Computed values

Zr5TlC4Sb (P-6m2) by r2SCAN meta-GGA => volume per atom 16.8 Å3/atom
AlBO3 (C2/c) by r2SCAN meta-GGA => bulk modulus B0 266 GPa [measured: AlBO3 (R-3c): bulk modulus 207.2 GPa (synchrotron powder XRD in a diamond anvil cell at room temperature)]
Co6GaB2 (Immm) by r2SCAN meta-GGA => bulk modulus B0 221 GPa
Zr8C5O4 (001) (P2_1/m), slab: large by r2SCAN meta-GGA => Ead of H using r²SCAN 0.54 eV
ZrTe3O8 (Ia-3) by r2SCAN meta-GGA => ρ 5.41 g/cc, formation energy ΔEcp relative to the most competing phases -22 meV per atom, cohesive energy (E_coh) 4.69 eV/atom
Na2Zr8N9 (R-3m) by r2SCAN+rVV10 => ΔHf -1.78 eV/atom
Fe5GaB2 (I4/mcm) by r2SCAN meta-GGA => volume per atom 10.3 Å3/atom
Ti2RuIr (111) (P4/mmm) by r2SCAN meta-GGA => E_vac − EF 4.50 eV
two-layer pseudowollastonite (CaSiO3) (C2/c), nitrogen substitutional on oxygen by the study of a defect (r2SCAN, against HSE06's band edges) => defect formation enthalpy at mid-gap EF under the growth conditions most favourable to the defect 1.45 eV
Sr2GeO4 (Fddd) by r2SCAN meta-GGA => bulk modulus B0 87 GPa
CsRb3V4F12 (Im-3m) by r2SCAN+U => ρ 4.57 g/cc, formation energy ΔEcp relative to the most competing phases 3 meV per atom
SnSi2N4 (01-12) (R-3) by r2SCAN meta-GGA (remark: may be polar) => E_surf 2.36 J m⁻²
BaSrZnTeO6 (F-43m) by r2SCAN+rVV10 => ΔHf -2.29 eV/atom
ZrGa2Al (I4/mmm) by r2SCAN meta-GGA => calculated bandgap energy 0.00 eV
LiMg2CdAlS5 (C2) by r2SCAN+rVV10 => ΔHf -1.41 eV/atom
Sc2HfNi4Ge2Si2 (Immm) by r2SCAN meta-GGA => bulk modulus B0 156 GPa
Ni2BeSi (P2_1) by r2SCAN meta-GGA => bulk modulus B0 204 GPa
AlTi15O32 (C2) by r2SCAN+U => volume per atom 11.4 Å3/atom
In9Se8 (P-6m2) by r2SCAN+rVV10 => surface area fraction of the dominant form on the equilibrium crystal shape 78 %, elongation of the equilibrium crystal shape 1
Mg5Cd3Hf4O16 (Pm) by HSE06 hybrid DFT => calculated minimum direct band gap 4.11 eV
rock-salt ZrN (Fm-3m) by r2SCAN meta-GGA => area-weighted mean surface energy from the Wulff construction 1.62 J m⁻², surface area fraction of the dominant form on the equilibrium crystal shape 93 %, flatness of the equilibrium crystal shape 1, elongation of the equilibrium crystal shape 1, equilibrium crystal shape (ECS) sphericity Ψ 0.82, nanoparticle formation energy (size 5 nm) -1.759 eV/atom
TiSn7O16 (C2) by G0W0 with the Bethe-Salpeter equation (from r2SCAN) => calculated optical energy gap from BSE on top of G0W0 3.75 eV, calculated exciton binding energy Eb accounted for in the optical band gap 0.31 eV
RbLa7Sb4Te4 (R-3m) by r2SCAN+rVV10 => ΔHf -1.67 eV/atom
MgAl2Si10O24 (P1) by r2SCAN meta-GGA => volume per atom 18.1 Å3/atom
PbBO3 (R-3) by r2SCAN meta-GGA => modulus of elasticity in shear 41 GPa, Young modulus 109 GPa
KSr7Ir4Ta4O24 (P-4) by r2SCAN meta-GGA => volume per atom 12.6 Å3/atom
HgPb3 (Pm-3m) by r2SCAN meta-GGA => bulk modulus B0 45 GPa
LuSc22MoSe24S24 (012) (P1) by r2SCAN meta-GGA => E_surf 0.49 J m⁻²
Pb8Zr7TcO24 (R3) by HSEsol => calculated bandgap energy 3.08 eV
YTa3N6 (P2_1/m) by HSE06 with spin-orbit coupling where it matters, averaged at 300 K, over all directions => ⟨mh*⟩ (HSE06) 0.58 m₀
Bi14Mg3Ni5As2O48 (Cmmm) by r2SCAN+U => bulk modulus B0 155 GPa
SeO2 (Pbcm) by r2SCAN+rVV10 => volume per atom 13.9 Å3/atom [measured: SeO2 (P42/mbc): volume 14.75 Å³/atom (286 K, diffraction)]